## FeRhS4 (space group P2_1/c), neutral point defect S_Rh, 24 atoms per supercell, pure elements as reference
DFT-HSE06 results
remark: doubtful: it includes the strain energy of another functional's geometry
E_form: 5.8 eV

## Ti6Bi2P, (10-10)-oriented film, ~12 Å thick, indexed on the ordered crystal's axes
v2-sregTM results
work function Φ: 4.1 eV

## ordered SbSe0.5S1.5 (space group Cm)
TM results
remark: doubtful: it includes the strain energy of another functional's geometry
mixing energy relative to SbSe2 and SbS2 in the C2/m structure: -0.799 meV per atom

## Pb4Sn3Se2Te5 (space group Cm), point defect Sb_Pb (site 4 of 4), 1 out of 12
DFT (LDA) results
computed HOMO-LUMO energy gap ΔEHL: 0.000 eV

## Ti2VC (space group P6_3/mmc), (11-20) facet, 7.3 Å thin film
HSEsol results
computed electronic band gap: 0.0 eV

## Ru3Ir (space group Pmmn), (100) facet, 6.4 Å thin film
DFT (LDA) results
remark: doubtful
N(E) within ~0.2 eV of EF: 1.325 states/eV per atom

## YGe2TaO8 (space group I-4m2), point defect Zr_Y, 1 out of 4
B3PW91 results
computed largest spacing between adjacent energy levels near the Fermi level: 5.199 eV
computed HOMO-LUMO energy gap ΔEHL: 0.000 eV

## CdZn3S3Te (space group Cm), (010) facet, 9.9 Å thin film
DFT-r2SCAN results
ionization potential: 5.7 eV

## RuIn2 (space group P4/mmm)
DFT-r2SCAN results
a-axis lattice constant: 4.555 Å
cell parameter along the c axis: 3.044 Å

## delafossite AgAlO2 (space group R-3m), (10-10) facet, 5.8 Å thin film
DFT-HSE06 results
computed electronic band gap: 0.0 eV
lab value: bulk AgAlO2 (3-layer polytype, R-3m): band gap = 3.2 eV (powder, diffuse reflectance)

## TiNb2Mo3 (space group Amm2), (010) facet, 11.4 Å thin film
r²SCAN+SOC results
N(E) within ~0.2 eV of EF: 1.044 states/eV per atom

## HfSSe (space group P1), point defect As_Se (site 1 of 5), 1 out of 10
r²SCAN+D3(BJ) results
remark: doubtful
total magnetization of the cell: 0.228 Bohr magnetons
maximum local spin moment: 0.067 Bohr magnetons